A neutral Te-site vacancy (site 3 of 3) in TiHf2Se3Te3 in P3m1, trigonal (36-atom simulation cell) was studied in MS-PBEl, where its average DOS within approximately ±0.4 eV of the Fermi level equals 0.358 states/eV per atom.
Ba3Au4Cu2 in C2/m was studied in MACE-MPA-0 (machine-learned potential), where its volume equals 28.3 A^3/atom.
Within PET-OMat-S (machine-learned potential), Rh2LaB2N in I4/mmm, tetragonal (remark: without LO-TO splitting) is found to have a highest phonon wavenumber at q = 0 (without LO–TO splitting) of 1110 cm-1.
Within r2SCAN+D3(BJ), TaSe3 in P21/m, monoclinic is found to have an a-axis lattice constant of 9.881 Å, a lattice constant b of 3.506 Å, a unit-cell parameter c of 10.48 Å, a volumetric mass density of 7.975 g/cm³, a nearest-neighbor distance averaged over all atoms of 2.620 Å and a β angle of the conventional unit cell of 106.5 °. As measured, TaSe3 (P21/m) has a = 9.834, c = 10.421 Å (single crystal, 295 K, single-crystal X-ray diffraction, on the paper's own axes).
Zn3MgSSe3 in Cm, monoclinic was studied in DD-r2SCANH, where its theoretical max. energy gap near EF equals 3.409 eV and its theoretical electronic gap between occupied and empty levels equals 3.409 eV.
SnPdS in Pca21, orthorhombic was studied in HISS, where its theoretical VBM–CBM gap equals 0.44 eV.
Within r2SCAN meta-GGA, Zn3Mg2Se4Te (11-20) in R3m, rhombohedral (film 8.2 angstroms in thickness) is found to have an ionisation energy of 6.04 eV.
A Sr-for-Sc substitution (next to 2 As, 3 P and 1 Sb) in Sc6P3As2Sb in P-1, triclinic (sublattice concentration 1/18) was studied in r2SCAN+SOC, where its average DOS within approximately ±0.4 eV of the Fermi level equals 0.159 states/eV per atom.
Within SOGGA, IrSrSi (001) in P213, cubic (film 9.7 angstroms in thickness) is found to have a theoretical VBM–CBM gap of 0.00 eV.
GaInS2Se (010) in Cm, monoclinic (film 3.8 angstroms in thickness) was studied in HSE06 hybrid DFT, where its E_surf equals 0.28 J/m2.
Within r2SCAN meta-GGA, Au4Ti (101) in I4/m, tetragonal (film 10.1 angstroms in thickness) is found to have a nearest-neighbor distance averaged over all atoms of 2.736 Å, a geometric slab thickness excluding atomic radii of 9.461 Å and a minimum atomic pair distance r_min of 2.662 Å.
A neutral Cr vacancy (site 1 of 3) in V4Cr3Ga in P4/mmm (32-atom cell) was studied in HISS, where its average DOS within approximately ±0.4 eV of the Fermi level equals 0.415 states/eV per atom.
A S-for-Te substitution in Ag2Te2Se in P-1, triclinic (sublattice concentration 1/14) was studied in HSE06 hybrid DFT (remark: doubtful: it includes the strain energy of another functional's geometry), where its substitutional energy equals 0.10 eV.
Within DFT (PBEsol), CuTaTi (100) in P4/nmm, tetragonal (film 8.0 angstroms in thickness) is found to have an electron work function of 3.73 eV.
Within SOGGA, AlIn2Sb3 in Pmmn, orthorhombic is found to have an average DOS within approximately ±0.4 eV of the Fermi level of 0.351 states/eV per atom.
Within N12, an Al-for-Nb substitution in scheelite NbLaO4 (sublattice concentration 1/8) is found to have a net spin magnetisation per cell of 2.002 μ_B and a highest spin magnetic moment among all atomic sites of 0.353 μ_B.
Li2SiGe3As6 in P1, triclinic was studied in DFT (PBEsol), where its volume equals 22.4 A^3/atom.
Au2Pd6Pt (001) in C2/m, monoclinic (film 15.8 angstroms in thickness) was studied in DFT (PBEsol), where its electron work function equals 5.23 eV.
Within r2SCAN+rVV10, SnBa2Ge in Amm2, orthorhombic is found to have a theoretical VBM–CBM gap of 0.00 eV.
Fe5Ge in P-3m1, trigonal was studied in DFT (PBEsol), where its a-axis lattice constant equals 3.975 Å, its unit-cell parameter c equals 4.876 Å, its volumetric mass density equals 8.755 g/cm³, its nearest-neighbor distance averaged over all atoms equals 2.411 Å and its minimum atomic pair distance r_min equals 2.399 Å.
The (010) surface of TcP3 in Pnma (4.6 Å film) was studied in r2SCAN meta-GGA, where its E_surf equals 1.59 J/m2.
IrFe5 (110) in P4/mmm, tetragonal (film 7.9 angstroms in thickness) was studied in r2SCAN meta-GGA, where its net spin moment equals 2.53 μ_B/atom.
Mn4Be3Si3O12S in P-43n, cubic was studied in HSE06 hybrid DFT (remark: not the ground state), where its G_VRH equals 49.32 GPa, its Hill-averaged Young's modulus equals 130.6 GPa, its elastic tensor component C11 equals 177.8 GPa, its elastic tensor component C12 equals 96.95 GPa, its elastic tensor component C44 equals 56.34 GPa and its highest spin magnetic moment among all atomic sites equals 4.331 μ_B.
Within HSEsol, SnSr2 (001) in Pnma, orthorhombic (film 15.0 angstroms in thickness) is found to have a theoretical smallest direct gap of 0.415 eV.